| formula | space group | system | expt. | method | remark | valence band maximum below the vacuum level [eV] |
|---|---|---|---|---|---|---|
| NaSbO2 (sodium metaantimonite) | C2/c | (0 0 1)-oriented surface, 6.6 Å film | - | GGA-PBEsol | - | 4.8 |
| C2Si(11-20) slab | P3m1 | 8.8 Å film | - | SCAN | - | 5.0 |
| BiSb3Se4Te2 | Pm | nanosheet, 1 layer | - | HSE06@PBE | - | 5.8 |
| monoclinic zirconium(IV) oxide(0 0 1) slab | P2_1/c | 10.4 Å film | - | GGA-PBEsol | - | 7.1 |
| Si3CGe2(1 0 0) slab | Imm2 | 3.6 Å film | - | GGA-PBE | - | 5.0 |
| ordered Hf0.5Zr0.5O2(0 1 0) slab | Pc | 10.5 Å film | - | HSE06@PBE | - | 8.4 |
| ordered Cd0.5Zn0.5Se(11-20) slab | R3m | 4.1 Å film | - | HSE06@PBE | - | 6.3 |
| baddeleyite-type titanium(IV) oxide(0 0 1) slab | P2_1/c | 10.0 Å film | TiO2 (P42/mnm): ionisation energy = 7.36 eV (single crystal, (001) face, photoelectron spectroscopy) | GGA-PBE | - | 7.6 |
| PbCd4S5(0 1 0) slab | C2/m | 7.8 Å film | - | GGA-PBEsol | - | 5.0 |
| Al4GeO8(0 0 1) slab | C2/m | 7.6 Å film | - | HSE06@PBE | - | 7.9 |
| CdZnO2 | P3m1 | (11-20) surface, 3.4 Å film | - | PBE+D3(BJ) | - | 5.9 |
| GaP (gallium monophosphide) | R-3m | (0001)-oriented surface, 6.3 Å film | GaP (F-43m): ionisation energy = 6 eV (approximate) | PBEsol+D3+SOC | - | 4.6 |
| ordered Sc0.6Al0.4N(1 0 0) slab | C2/m | 17.6 Å film | - | r²SCAN | - | 4.1 |
| Be2YN2Br(11-20) slab | P-6m2 | 7.8 Å film | - | r²SCAN | doubtful: the cells may differ in a second way, such as a distortion that only some of them made, so their differences needn't come from the stated change | 3.8 |
| HfSnS4(1 0 0) slab | P2_1 | 6.2 Å film | - | RPBE | - | 6.5 |
| As2Se3 (diarsenic triselenide) | R-3m | nanosheet, 2 layers | - | PBE+D3(BJ) | - | 5.1 |